Be7SiN6 (R-3m), NM calculation by DFT-r2SCAN -> volumetric mass density 2.86 g/cm³, E_coh per atom 5.51 eV per atom
Zr3N2 (Immm) by DFT-PBEsol -> e-ph-limited resistivity at 300 K, minimised over current direction 14.12 micro-ohm cm, ratio of the resistivity along the least conductive direction to that along the most conductive 2.86, ρph(77 K) from Ziman's resistivity formula 2.45 micro-ohm cm, phonon-limited TCR at 300 K 0.43 % per K, Drude relaxation time at 300 K 11.0 fs, PBEsol plasma energy 4.28 eV
WMo2Te6 (R3m) by a calculation of effective masses (r2SCAN on HSE06+D3's structure, without spin-orbit coupling) -> direction-averaged hole mass 1.94 m_0, electron effective mass for density of states calculations 1.43 m_0, minimum directional electron effective mass 0.39 m_0, m*e along the heaviest axis 0.46 m_0, energy separation to the next conduction band at the CBM 0.57 eV, m*_DOS,h 2.02 m_0
RbTi2O2F5 (Pmm2) by DFT-HSE06 -> computed Eg 5.21 eV
Sr2Mg4Si3 (P-62m) by DFT-r2SCAN -> formation enthalpy -0.40 eV per atom
BaHI (P4/nmm) by HSE06+D3 -> V/N 27.2 Å³/atom [measured: volume = 28.73 Å³/atom (diffraction)]
PrPd2Al3 (11-20) (P6/mmm) by DFT-r2SCAN -> surface energy σ 1.52 J m⁻²
TlHf2N3 (R-3m) by r2SCAN+rVV10 -> volumetric mass density 11.37 g/cm³, energy above the convex hull of competing phases 152 meV atom⁻¹, E_coh per atom 6.38 eV per atom, density of states at the Fermi energy 0.10 per eV per atom
La2MgSnO6 (R-3) by DFT-r2SCAN -> net spin moment 0.00 μB/atom
Bi2Ir2O7 (Fd-3m) by r2SCAN, from the optical spectrum -> intraband plasma frequency 2.72 eV
MgZnGe2Te4 (P3m1) by r2SCAN+rVV10 -> V/N 29.2 Å³/atom
Na2Tl2SiSe4 (C2/c) by r2SCAN+rVV10 -> orientation-averaged dn/dp 75.48 10⁻³ per GPa, largest stress-optical coefficient 98.62 per TPa, maximum acousto-optical figure of merit n⁶p²/(ρv³) for longitudinal sound waves 238.04 10⁻¹⁵ s³/kg, maximum n⁷p²/(ρv) for Brillouin scattering 2923 10⁻⁹ m² s/kg